orthorhombic ordered Hf0.25Zr0.75O2 (Amm2, orthorhombic), +1.5% (001) biaxial strain by PBEsol → lattice parameter along the a axis 3.632 Å, length of lattice vector b 7.262 Å, lattice parameter c 10.27 Å, ρ_calc 7.113 g/cm^3, average nearest-neighbor distance 2.085 Å, shortest O–X distance (X in the first shell) 2.075 Å
hexagonal Mn6 Sc1 Sn6 (P6/mmm, hexagonal), AFM, alternating (10-11) planes by optB86b-vdW → DOS within ~0.4 eV of EF 0.936 states/eV per atom, largest local spin magnetic moment μ_spin 2.659 μB; vs expt.: Mn6 Sc1 Sn6 (P6/mmm): ordered moment = 2.19 μB (for Mn, 2 K, neutron diffraction)
SnSi4Ge5 (R3m), -2% biaxial strain in the (0001) plane by PBE → DOS within ~0.2 eV of EF 0.091 states/eV per atom, E(ε) − E(0) 9.061 meV per atom, mean in-plane normal stress in the tension-positive convention -3.182 GPa
CuAu-type NaBi, at 0.5 GPa by PBEsol (remark: without LO-TO splitting) → highest Γ-point phonon frequency 167 cm-1